Simulation summary

compound; symmetry; case; method; remark; result; measured
FeGa2S4; P-42m; -; PBEsol; not the ground state; E_f -0.57 eV atom⁻¹; -
Na3In2GaO6; P-31m; uniaxial strain ∥ [0001]: +2%, transverse dimensions constant; PBEsol; -; "strain energy 3.095 meV per atom; uniaxial stress σ (positive in tension) 4.056 GPa"; -
Ba2Sr2CuPdO4Se2; I-4m2; -; MACE-MPA-0 (machine-learned potential); -; average volume per atom 20.0 A^3/atom; -
Na3Ag2F4Br; Cm; -; r²SCAN; -; "ρ 4.570 g/cm3; avg. NN distance rNN 2.274 angstrom; cell parameter a 10.93 angstrom; b-axis length 5.200 angstrom; c 7.774 angstrom; interaxial angle β in the conventional cell 133.6 degrees"; -
CuGeBi; P3m1; -; HSE06; -; "density of states within about 0.2 eV of the Fermi energy 0.258 states/eV per atom; Fermi velocity averaged over the Fermi surface 11.09 10⁵ m/s"; -
Ag2VPO6; C2/m; P = 4 GPa; DD-RSH-CAM+SOC; -; calculated electronic band gap 4.51 eV; -
Pb3S2BrCl; Cm; -; PBEsol; without LO-TO splitting; highest-frequency Γ mode without LO–TO splitting 236 cm⁻¹; -
Pb2HfZrO6; P1; -; PBEsol; -; "hole effective mass (harmonic mean over directions) 0.798 m_e; ω_max(Γ) of the simulation cell 771.6 cm⁻¹"; -
LaSbS2F2; Pmn21; +2.25% (001) biaxial strain; mBJ; -; calculated direct gap Eg,dir 2.384 eV; -
MgHgZn2Te4; I-4; -; PBEsol; -; electron effective mass 0.08 m_e; -
CsRb2Br3F6; C2/m; -; PBEsol; -; average volume per atom 28.2 A^3/atom; -
Ge4RuP4; P1; -; r²SCAN; -; average volume per atom 18.1 A^3/atom; -
SrAu2GeSn; Imm2; -; r²SCAN; -; average volume per atom 23.1 A^3/atom; -
WS2; R-3m; -; r2SCAN+rVV10; -; "ρ 7.609 g/cm3; avg. NN distance rNN 2.418 angstrom; cell parameter a 3.202 angstrom; c 18.28 angstrom; average distance from the W site to its 6 nearest neighbors 2.418 angstrom"; WS2 (phase not stated): density = 7.5 g/cm³ (hexagonal)
TlMgZnBO3Br2; R3; -; HSE06; -; average volume per atom 23.6 A^3/atom; -
9R-BaSiO3; -; uniaxial strain ε = -4.5% along [1-100]; r2SCAN+D4; -; average volume per atom 11.5 A^3/atom; -
YZr5Al4; P4/mmm; -; PBEsol; -; E_f -0.33 eV atom⁻¹; -
Ag2ZrCl6; R-3; -; r2SCAN+D3(BJ); without LO-TO splitting; highest-frequency Γ mode without LO–TO splitting 327 cm⁻¹; -
TiTaNb4N6; P-6m2; -; PET-MAD-S 1.6 (machine-learned potential); -; average volume per atom 10.5 A^3/atom; -
PtZrF6; R-3; -; r²SCAN; -; calculated electronic band gap 0.00 eV; -
Mn3Zn2Al; Cmmm; -; PBEsol; -; calculated electronic band gap 0.00 eV; -
Cs2RbRhCl6; Fm-3m; [110], [001] shear strain component = +4.5%; PET-OMAD-S+D3(BJ) (machine-learned potential); -; "strain energy 0.740 meV per atom; shearing stress (τ) 0.203 GPa"; -
Cs2TeICl5; I4mm; -; PBEsol; -; E_f -1.31 eV atom⁻¹; -
CdPb3Se4; Pm-3m; -; HSE06; doubtful: the cell and its end members may not have kept one structure; excess enthalpy over a mechanical mixture of Fm-3m PbSe and Fm-3m CdSe 44.44 meV per atom; -
MnP-type PtGe; Pnma; -; HSE12s+SOC; -; average volume per atom 16.1 A^3/atom; volume = 16.08 Å³/atom (diffraction)
NiAs-type TiAs; P63/mmc; P = 2 GPa; LDA; -; average volume per atom 16.5 A^3/atom; -
SrCO3; P21/m; -; r²SCAN; -; average bond length from Sr to its 12 closest atoms 2.750 angstrom; -
LaCuOSe; P4/nmm; -; r²SCAN; without LO-TO splitting; highest-frequency Γ mode without LO–TO splitting 442 cm⁻¹; -
Cu3AlNi2; P3m1; -; HISS; doubtful; average volume per atom 12.1 A^3/atom; -
Te; Cmmm; -; r²SCAN; -; calculated electronic band gap 0.00 eV; Te (trigonal): band gap = 0.33 eV (300 K, direct)
CaPdZnGe; R3m; -; PBEsol; -; Debye temperature (elastic) 260.7 K; -
double antiperovskite Li6OSI2; -; -; MACE-MPA-0 (machine-learned potential); -; average volume per atom 17.6 A^3/atom; -